{"formula": "Ta-Al-Co compound Ta2AlCo5", "sg": "C222, no. 21", "case": "uniaxially strained by -1.2% along [100]", "xc": "optB86b-vdW", "theoretical bandgap [eV]": 0.00}
{"formula": "ordered ZnS0.5Se0.5", "sg": "P-4m2, no. 115", "case": "(001) biaxial strain, ε = +0.8%", "xc": "HSE06", "theoretical bandgap [eV]": 2.79}
{"formula": "TiAl3-type Pd3In", "case": "uniaxially strained by +1.5% along [110]", "xc": "MVS", "theoretical bandgap [eV]": 0.00}
{"formula": "ordered Mg0.75Hg0.25S", "sg": "P-43m, no. 215", "case": "+3% equibiaxial strain in (110), other strain components zero", "xc": "r2SCAN", "theoretical bandgap [eV]": 2.12}
{"formula": "PtGe2 (platinum germanide)", "sg": "Fm-3m, no. 225", "xc": "HSE03", "theoretical bandgap [eV]": 0.00, "observed": "PtGe2 (Pnnm): band gap = 0 eV (metallic, no gap)"}
{"formula": "TiPtSi (titanium platinum silicide)", "sg": "F-43m, no. 216", "case": "(001) biaxial strain, ε = -0.5%", "xc": "DD-RSH-CAM", "theoretical bandgap [eV]": 1.48}
{"formula": "MgNiO2", "sg": "P4/mmm", "xc": "HSE06", "theoretical bandgap [eV]": 3.11}
{"formula": "Ag2CuSiSSe3", "sg": "Cm", "xc": "HSE06", "theoretical bandgap [eV]": 0.00}
{"formula": "rock-salt CsBr", "sg": "Fm-3m, no. 225", "xc": "DD-r²SCANH", "theoretical bandgap [eV]": 7.31, "observed": "CsBr (CsCl type, Pm-3m): band gap = 7.3 eV (mostly low-temperature values)"}
{"formula": "Ga3AlSbAs3", "sg": "Pm, no. 6", "xc": "PBE0", "theoretical bandgap [eV]": 1.56}
{"formula": "Ag4SiGeS6", "sg": "Cm, no. 8", "xc": "PBEsol", "theoretical bandgap [eV]": 0.00}
{"formula": "Zr-Rh compound ZrRh2", "sg": "P63/mmc, no. 194", "xc": "LDA", "theoretical bandgap [eV]": 0.00}
{"formula": "LaNi2PC", "sg": "Cmcm, no. 63", "xc": "vdW-DF2", "theoretical bandgap [eV]": 0.00}
{"formula": "Hf2WAl3", "sg": "R-3m", "case": "+1.5% uniaxial strain along [0001]", "xc": "AM05", "theoretical bandgap [eV]": 0.00}
{"formula": "In3Al3NP5", "sg": "P3m1, no. 156", "xc": "r²SCAN+D4", "theoretical bandgap [eV]": 0.00}
{"formula": "Li2ScGaS4", "sg": "I-4", "xc": "HSE06", "theoretical bandgap [eV]": 3.91}
{"formula": "Ti2VCu", "sg": "P42/mmc", "xc": "HSE03", "theoretical bandgap [eV]": 0.00}
{"formula": "Rb2RuO2Cl4", "sg": "I4/mmm, no. 139", "case": "with the lattice vectors of Cs2RuO2Cl4", "xc": "HSE06", "theoretical bandgap [eV]": 3.09}
{"formula": "delafossite AgAlO2", "sg": "R-3m, no. 166", "case": "external pressure of 6 GPa", "xc": "r²SCAN+rVV10", "theoretical bandgap [eV]": 1.96, "observed": "AgAlO2 (3-layer polytype, R-3m) at ambient pressure: band gap = 3.2 eV (powder, diffuse reflectance)"}
{"formula": "AgScO2 (silver scandium oxide)", "sg": "P63/mmc, no. 194", "xc": "evGW0@PBEsol", "theoretical bandgap [eV]": 3.76, "observed": "AgScO2 (R-3m): optical gap = 3.8 eV (powder, diffuse reflectance)"}
{"formula": "Rb2AuBr (rubidium gold bromide)", "sg": "R-3m, no. 166", "xc": "r2SCAN", "theoretical bandgap [eV]": 3.18}
{"formula": "ScGaAl2N4 (scandium gallium aluminum nitride)", "sg": "P4mm, no. 99", "xc": "HSE06", "theoretical bandgap [eV]": 1.90}
{"formula": "GaSb (gallium antimonide)", "case": "external pressure of 4.5 GPa", "xc": "WC", "theoretical bandgap [eV]": 0.40, "observed": "GaSb (zincblende, F-43m) at ambient pressure: band gap = 0.81 eV (4 K)"}
{"formula": "Zr2SSe2Te", "sg": "Pm, no. 6", "case": "uniaxially strained by +0.8% along [001]", "xc": "r²SCAN+D3(BJ)", "remark": "doubtful: the gap is so narrow that the bands may be crossed or inverted", "theoretical bandgap [eV]": 0.04}